Computed values

| formula | space group | theory | enthalpy of formation [eV atom⁻¹] | experimental value |
|---|---|---|---|---|
| Sr2Bi2O5 | Pnma | PBE | -1.96 | - |
| θ-CuAl2 | - | RPBE | -0.15 | formation enthalpy -9.75 kcal/mol (298 K) |
| Pb2VO2(SeO3)2Cl | P21 | r2SCAN | -1.47 | - |
| Eu9MgB20O41S2 | P63/m | r²SCAN+D4 | -2.90 | - |
| Na2WO4 | Fd-3m | BLYP | -2.35 | formation enthalpy -1542 kJ/mol (298 K, Kubaschewski's thermochemical tables) |
| NaCl-type RbH | - | r²SCAN+D4 | -0.29 | formation enthalpy -54.4 kJ/mol (298 K) |
| Cu2CoSnS4 | I-42m | rVV10 | -0.37 | - |
| Ti2GaN MAX phase | - | rVV10 | -1.20 | - |
| Cr23C6 | Fm-3m | LDA | -0.15 | formation enthalpy -327 kJ/mol (298 K) |
| half-Heusler TiCoSn | - | rev-vdW-DF2 | -0.34 | - |
| TaMn2 | P63/mmc | r²SCAN+D3 | -0.11 | formation enthalpy -43 kJ/mol (give or take 0.026, by direct synthesis calorimetry) |
| BaMgF4 | Cmc21 | HSEsol | -3.90 | - |